Computed values

Q: What does DFT-PBEsol give for a nanosheet of gallium(II) sulfide (uniaxial ΔL/L<sub>0</sub> = +0.75% along the in-plane direction orthogonal to a shortest lattice vector)?
A: The ionization energy is 6.23 eV.

Task: estimate the WC result for Gd2O3 (P-4m2).
Answer: net moment 2.80 μB/atom

Task: estimate the DFT-PBE result for YSc6InN8 (Pmm2) (-0.75% biaxial strain in the (001) plane).
Answer: lattice constant a 3.225 Å, lattice constant b 4.573 Å, lattice constant c 13.03 Å, density 5.061 g/cm³, mean distance to the nearest neighbour 2.249 Å and shortest distance from Sc to its first shell of neighbours 2.214 Å

Task: estimate the PBE+D3(BJ) result for alpha-tin monoxide.
Answer: density of states within about 0.2 eV of the Fermi level 0.041 states/eV per atom

Task: estimate the PET-OMAD-S+D3(BJ) (machine-learned potential) result for AlN (P63/mmc) (started as NiAs type).
Answer: volume 8.3 Å³/atom
Measurements on AlN (P63mc) find a volume of 10.43 Å³/atom (diffraction).

Q: What does DFT-PBE give for Sn<sub>2</sub>Hf<sub>4</sub>SiGeO<sub>16</sub> (#115) (+1.6% [110] uniaxial strain, lateral dimensions fixed)?
A: The calculated smallest direct gap is 3.407 eV.

Task: estimate the DFT-PBEsol result for the silver gallium tin oxide AgGaSn<sub>2</sub>O<sub>6</sub> (#146).
Answer: energy of formation -1.44 eV/atom

Task: estimate the DFT-PBEsol result for GeSi<sub>7</sub> (#160) (-3% uniaxial strain parallel to [0001]).
Answer: lattice constant a 3.885 Å, lattice constant c 36.67 Å, density 2.798 g/cm³, mean distance to the nearest neighbour 2.326 Å, shortest distance from Si to its first shell of neighbours 2.310 Å and longest distance from Si to its first shell of neighbours 2.370 Å

Q: What does DFT-PBEsol give for HfZr (P-6m2) (at 6 GPa)?
A: The density of states within about 0.2 eV of the Fermi level is 0.887 states/eV per atom and the mean Fermi velocity is 3.054 10⁵ m/s.

Q: What does PW91 give for tetragonal hafnium oxide?
A: The volume is 11.2 Å³/atom.
As measured, HfO2 (P21/c) has a volume of 11.53 Å³/atom (diffraction).

Q: What does rev-vdW-DF2 give for MoReSe4 (P-6m2)?
A: The volume is 20.2 Å³/atom.

Task: estimate the MACE-MPA-0 (machine-learned potential) result for the strontium hafnium zirconium oxide Sr<sub>2</sub>HfZrO<sub>6</sub> (#87) (+0.8% (001) biaxial strain).
Answer: energy relative to the unstrained cell 1.558 meV/atom and mean in-plane stress, positive in tension 2.180 GPa

Q: What does DFT-PBEsol give for the tin lead silicide Sn<sub>2</sub>PbSi (#160) (using the Sn<sub>2</sub>GeSi cell parameters)?
A: The density of states within about 0.2 eV of the Fermi level is 0.152 states/eV per atom and the mean Fermi velocity is 4.729 10⁵ m/s.

Task: estimate the PBEsol0 result for the scandium zinc indium oxide ScZnInO<sub>4</sub> (#160).
Answer: calculated smallest direct gap 4.109 eV

Q: What does HSE06@PBE give for the indium aluminum nitride In<sub>5</sub>AlN<sub>6</sub> (#8) (under an applied pressure of 5 GPa)?
A: The calculated smallest direct gap is 1.236 eV.

Task: estimate the PET-OMat-S (machine-learned potential) result for the lanthanum iron aluminum oxide La<sub>2</sub>FeAlO<sub>6</sub> (#123).
Answer: lowest optical phonon at the zone centre (negative if imaginary) 73.88 cm⁻¹